DFT results

Tl2Hg5Te8 in I-4m2 / Boltzmann equation in r2SCAN+rVV10 / Wigner coherence term as a fraction of the total lattice thermal conductivity at 300 K (r2SCAN, Boltzmann transport) 19.49 % / mean phonon Γ/ω at 300 K (r2SCAN BTE) 5.70 %
PmCu3 in P6_3/mmc / r2SCAN / formation energy per atom -0.12 eV atom⁻¹
YMgCd in P-62m / r2SCAN / modulus of elasticity in shear 23 GPa / Young modulus 62 GPa
trirutile NiSb2O6 / r2SCAN / atomic volume 11.1 Å³/atom
TiSn2O6 in P4_2/mnm / r2SCANh / theoretical minimum vertical gap between the valence and conduction bands 3.22 eV / theoretical band gap in the presence of spin-orbit coupling 3.22 eV / mass density 6.16 g/cm³ / E_hull (compound itself excluded from the hull) 33 meV atom⁻¹
Y2In2Se5 in P3m1 / r2SCAN+rVV10 / formation energy per atom -1.38 eV atom⁻¹
CsAg5Te4 in P2/c / HSE06 / theoretical energy band gap 0.00 eV
MgZn2Se3 in Cc / Boltzmann equation in r2SCAN+rVV10 / ratio of maximum to minimum directional lattice thermal conductivity at 300 K from the Boltzmann transport equation with the r2SCAN functional 1.14 / worst-direction phonon thermal conductivity k_ph at 300 K (Boltzmann transport, r2SCAN) 10.80 W/m·K / mean phonon Γ/ω at 300 K (r2SCAN BTE) 0.91 % / BTE-calculated mean phonon thermal conductivity κ_ph at 300 K using the r²SCAN functional 11.48 W/m·K; vs experimental value: MgZn2Se3 (alloy, P63mc): thermal conductivity 2.287 W/(m K) (295 K, photopyroelectric calorimetry)
W6Fe7 in R-3m / r2SCAN, with independent particles / extinction coefficient k of the film at 193 nm 2.69 / n (film, λ = 193 nm) 1.27
Mn3Pd5 in Cmmm / r2SCAN / largest atom-resolved magnetic moment 4.16 μ_B / magnetic polarization J 0.42 T / unsigned degree of spin polarisation at E_F 4 % / ferromagnetic stabilization energy relative to the lowest competing magnetic order -82 meV per magnetic atom; vs experimental value: ordered moment 3.4 μB (orthorhombic, powder, for Mn, other of two inequivalent Mn sites, neutron diffraction)
Sn2Sb2Se5 in P-3m1 / r2SCAN+rVV10 / DOS effective mass of electrons m_de 0.24 m0 / m*_DOS,h 0.95 m0 / minimum energy separation to the next conduction band for states near the CBM 0.63 eV / smallest principal value of the conduction-band effective mass tensor 0.17 m0 / maximum directional electron effective mass 0.80 m0 / absolute CBM offset between spin channels 0.00 eV
ScTeS in Cmcm, temperature: 300 / HSE06 / relative contribution of four-phonon processes to the scattering of heat-carrying modes at 300 K, from the Boltzmann transport equation with HSE06 9.0 % / Λ at κ_cum/κ_L = 0.5 (HSE06 phonon BTE, 300 K) 27.0 nm
24R-SiC / a photodiode's simulation (drift-diffusion, with HSE06's gap and AMSET on r2SCAN's bands) / bandwidth-efficiency product 0.00 GHz / quantum efficiency under 670 nm illumination 0.00 %
K2Na3SiP3 in Pnma / r2SCAN / B_0 26 GPa
SiTeS in P2_1/c / r2SCAN / optical dielectric constant calculated with r2SCAN 6.18
1T-SnSe2 in P-3m1 / r2SCAN+rVV10 / formation energy per atom -0.44 eV atom⁻¹; vs experimental value: formation enthalpy -124.7 kJ/mol (298 K)